Computed values

With GGA-PBEsol, we obtain for orthorhombic Hf2Ti2Mn3Ir (Pmmm) (+1.6% (100) biaxial strain, out-of-plane dimension fixed) an average nearest-neighbor distance ⟨dNN⟩ of 2.659 Å, a shortest Mn–neighbor distance in the first coordination shell of 2.619 Å and a maximum distance from Mn to its first-shell neighbors of 2.694 Å.
With HSE, we obtain for WTa5Ag2 (P-4m2) a D(E) averaged from about 0.2 eV below to about 0.2 eV above EF of 0.957 states/eV per atom.
Calculations on AuAg6 (R-3m) (at 5 GPa) with OFR2 yield a cell volume per atom of 16.3 Å^3/atom.
With PET-MAD-S 1.6 (machine-learned potential), we obtain for tetragonal KLiZnS2 (I-4m2) an elastic constant C44 of 8.92 GPa, a polycrystalline Poisson's ratio ν (Hill average) of 0.262, a longitudinal wave velocity of the polycrystalline aggregate of 4.430 km s⁻¹, an isotropic aggregate VS of 2.515 km s⁻¹ and a θD from the mean sound velocity of 303.9 K.
Calculations on rhombohedral Fe2Cr3O8 (R3m) with GGA-PBEsol yield a net magnetization of 0.37 μB per atom.
Calculations on tetragonal PbSnSTe (P4/mmm) with r²SCAN yield a formation energy of -0.38 eV/atom.
Calculations on hexagonal Mn3IrCu2Al3 (P-62m) (at 12 GPa) with GGA-PBEsol yield a D(E) averaged from about 0.2 eV below to about 0.2 eV above EF of 0.494 states/eV per atom, a degree of spin polarisation around EF of -34.33 % and a maximum atom-resolved spin moment of 2.808 Bohr magnetons.
Calculations on orthorhombic SiGe11 (C222) with GFN1-xTB (tight binding) yield an incompressibility of 69 GPa.
With GGA-PBEsol, we obtain for orthorhombic In2SnSe (Pmm2) a cell volume per atom of 32.3 Å^3/atom.
Calculations on PdSn3P4 (Pc) with HSE yield a calculated energy gap of 0.00 eV.
Calculations on coesite (silica) with GGA-PBEsol yield a calculated energy gap of 5.56 eV. Measurements on SiO2 (phase not stated) find a band gap of 9.0 eV (300 K).
Calculations on Hf3NbO8 (Cmmm) (-1% uniaxial strain along [001]) with GGA-PBEsol yield a cell volume per atom of 10.5 Å^3/atom.
With HSE12s, we obtain for orthorhombic SrRu2Ga5 (Immm) a cell volume per atom of 18.6 Å^3/atom.
With optPBE-vdW, we obtain for orthorhombic silver indium sulfide (Pmn21) a D(E) averaged from about 0.4 eV below to about 0.4 eV above EF of 0.077 states/eV per atom.
With r²SCAN+rVV10, we obtain for monoclinic Pd6TeSe7 (Cm) a formation energy of -0.29 eV/atom.
Calculations on cubic NbCu3 (Fm-3m) with vdW-DF2 yield a D(E) averaged from about 0.2 eV below to about 0.2 eV above EF of 0.351 states/eV per atom and a Fermi velocity averaged over the Fermi surface of 4.136 10⁵ m/s.
With TPSSh, we obtain for triclinic Mg4Sn3GeAs8 (P1) a calculated energy gap of 1.34 eV.
Calculations on monoclinic Hf5Ti3Mo6 (Pm) with GGA-PBEsol yield a cell volume per atom of 17.2 Å^3/atom.
Calculations on A15 trivanadium silicide (Pm-3n) (+1.5% [111] uniaxial strain, lateral dimensions fixed) with r²SCAN yield an average nearest-neighbor distance ⟨dNN⟩ of 2.422 Å, a shortest Si–neighbor distance in the first coordination shell of 2.630 Å and a maximum distance from Si to its first-shell neighbors of 2.631 Å.
Calculations on CdZrO3 (Pnma) (at 20 GPa) with HSE yield a maximum distance from O to its first-shell neighbors of 2.287 Å and a relative change in volume ΔV/V0 of -8.669 %.
With GGA-PBEsol, we obtain for tetragonal calcium tungstate (I41/a) a calculated energy gap of 4.10 eV.
Calculations on tetragonal YPt5As (P4/mmm) with GGA-PBEsol yield an incompressibility of 201 GPa.
With r²SCAN, we obtain for orthorhombic Hf2ZrSiO8 (Cmm2) (lattice parameters set to Hf2TiSiO8 values) an electron effective mass m* of 0.85 m_0.
Calculations on Pd2CuGa (P4/mmm) (-0.8% biaxial strain in the (001) plane) with r²SCAN yield a cell volume per atom of 13.7 Å^3/atom.
With GGA-PBEsol, we obtain for tetragonal WSb2 (I4/mcm) a calculated energy gap of 0.00 eV.
Calculations on monoclinic BaSr2Ag3O6 (C2/m) with optB88-vdW yield a D(E) averaged from about 0.4 eV below to about 0.4 eV above EF of 0.176 states/eV per atom.
With LDA, we obtain for orthorhombic Re5Fe3 (Cmmm) an incompressibility of 377 GPa.
With PET-OMat-S (machine-learned potential), we obtain for orthorhombic Cu2GeSe3 (Imm2) a cell volume per atom of 22.3 Å^3/atom. Experiment gives Cu2GeSe3 (Cc) a volume of 21.48 Å³/atom (293 K, diffraction).
Calculations on orthorhombic Ge2N2O (Imm2) with GGA-PBEsol (remark: without LO-TO splitting) yield a highest phonon wavenumber at q = 0 (without LO–TO splitting) of 874 cm⁻¹.
Calculations on elpasolite-type Cs2KAgF6 with SevenNet-0 (machine-learned potential) (remark: doubtful: the cell is unstable against strain in DFT) yield a G_VRH of 12.31 GPa, a Hill-averaged Young's modulus of 32.39 GPa, an elastic constant C11 of 54.79 GPa, an elastic constant C12 of 16.45 GPa, an elastic constant C44 of 9.09 GPa and a polycrystalline Poisson's ratio ν (Hill average) of 0.315.
With r²SCAN, we obtain for Na5NpO6 (C2/m) (+2.25% biaxial strain in the (100) plane, other dimensions held) a static dielectric constant of 13.7.
Calculations on tetragonal sodium yttrium oxide (I41/amd) with GW (G₀W₀@HSE06) yield a calculated direct band gap of 6.934 eV.